Calculated properties

## Ag₅Eu (P6/mmm)
r2SCAN meta-GGA results
average volume per atom: 21 Å^3/atom
experiment: volume 21.17 Å³/atom (diffraction)

## LuPb₂SbO₆ (P2₁/c)
r2SCANh results
average volume per atom: 14 Å^3/atom

## PdBrCl (R3̄)
r2SCAN+rVV10 results
average volume per atom: 25 Å^3/atom

## LiSrBi (P63/mmc)
r2SCAN meta-GGA results
average volume per atom: 30 Å^3/atom